DFT results

Ba₄O₉Ta₂ in P3̄m1, no. 164 | r2SCAN | cell volume per atom 16.8 Å³/atom; vs lab value: Ba4O9Ta2 (P63/m): volume = 17.83 Å³/atom (diffraction)
spinel mercury chromium selenide | PBE | heat of formation -0.45 eV per atom
B₂BaSe₄ in Cccm, no. 66 | r²SCAN+rVV10 | calculated bandgap 1.88 eV
CrMgN₂ in I4̄2d, no. 122 | r²SCAN+rVV10 | density 3.74 g/cc | cohesion energy 4.61 eV per atom | total DOS at the Fermi energy 0.12 per eV per atom
BaCd2Bi2 in I4/mmm | r2SCAN | cell volume per atom 32.8 Å³/atom
F₂LiLuO in P2₁/c, no. 14 | HSE06 with spin-orbit coupling | difference between the direct and fundamental band gaps (HSE06+SOC) 0.11 eV | HSE06 band gap reduction due to spin-orbit coupling 0.01 eV
Hf₃Pb in R3m, no. 160 | r2SCAN | shear modulus G 38 GPa | Young's modulus E 102 GPa
Cr₃Fe₂Li₅O₁₀ in C2/m, no. 12 | PBE | cell volume per atom 8.8 Å³/atom
Lu2RuTe2 in I-42d | r2SCAN | heat of formation -0.98 eV per atom
CsRuSe₂ in C2/c, no. 15 | r2SCAN | density 5.00 g/cc | energy above the lowest-energy combination of other phases 47 meV per atom | cohesion energy 3.74 eV per atom
CuH₅O₆Pb in P1, no. 1 | r²SCAN+rVV10 | net magnetic moment μ 0.00 μB per atom
CuGeLa₃S₇ in P6₃, no. 173 | r²SCANh | calculated bandgap 2.68 eV; vs lab value: band gap = 2.57 eV (hexagonal, approximate)
CsSr2Cl5 in I-4m2 | r²SCAN+rVV10 | cesium p-band centre (occupied states only) -5.88 eV | p-band separation ΔE = E_bottom(Cl p) − E_top(Cs p) 3.24 eV
K₃S₂Se in P6̄2m, no. 189 | r²SCAN+rVV10 | minimum optical phonon frequency at q = 0 42 1/cm | wavenumber of the highest vibrational mode at the Brillouin zone center with TO–LO splitting 454 1/cm
Cs₂(O₂)(OH)·H₂O in P1, no. 1 | r2SCAN (remark: the magnetic order is undecided) | largest local moment 0.32 μ_B | net magnetization 0.08 T | energetic preference for ferromagnetism over the lowest-lying alternative ordering 0.0 meV per magnetic atom
sulfur dibromide (SBr₂) in Aea2, no. 41 | r²SCAN+D4 | net magnetic moment μ 0.00 μB per atom
Ni₃O₆Sr in C2/m, no. 12 | r²SCAN+U | cell volume per atom 12.2 Å³/atom
FeMn₃Pt₅Zr in Pm, no. 6 | r2SCAN | cell volume per atom 15.3 Å³/atom
C₃ScTa₂ in I4/mmm, no. 139 | PBEsol | heat of formation -0.74 eV per atom
CsFeO₂ in Cmce, no. 64 | r²SCAN+U | cell volume per atom 19.8 Å³/atom
Cr₂O₈ScTl in P3̄m1, no. 164 | r2SCAN | net magnetic moment μ 0.00 μB per atom
C15 LuRh₂ in Fd3̄m, no. 227 | r2SCAN | density 12.41 g/cc | energy above the lowest-energy combination of other phases -63 meV per atom | cohesion energy 5.86 eV per atom | total DOS at the Fermi energy 0.51 per eV per atom
FeH₇La in R3m, no. 160 | r2SCAN | density 4.83 g/cc | energy above the lowest-energy combination of other phases -8 meV per atom | cohesion energy 3.11 eV per atom
Cs₂F₅Mn in P4/mmm, no. 123 | HSE06 | spin-alignment-induced bandgap narrowing in HSE06 0.92 eV | FM-state bandgap (HSE06) 3.24 eV
Ca₂Ge₂Si in I4₁/amd, no. 141 | r2SCAN | net magnetic moment μ 0.00 μB per atom
K₃Sb₂ in P4/mbm, no. 127 | r2SCAN | cell volume per atom 41.2 Å³/atom
SrI2 in Fm-3m | r²SCANh | heat of formation -1.95 eV per atom; vs lab value: SrI2 (Pbca): formation enthalpy = -136.1 kcal/mol (298 K)
InRh(BO3)2 in R-3 | r²SCAN+rVV10 | net magnetic moment μ 0.00 μB per atom
Tl2Sn2S5 in C2/c | r2SCAN | cell volume per atom 26.8 Å³/atom; vs lab value: volume = 25.97 Å³/atom (diffraction)
Cs2AuAs in P3121 | r2SCAN | calculated bandgap 1.13 eV
Br₄F₂TiV in P2/c, no. 13 | r²SCAN+U+rVV10 (remark: the magnetic order is undecided) | net magnetic moment μ 0.38 μB per atom
Ba₂ClP in R3̄m, no. 166 | DD-RSH-CAM with spin-orbit coupling | calculated smallest vertical gap relative to the band gap E_g, both from DD-RSH-CAM 0.00 eV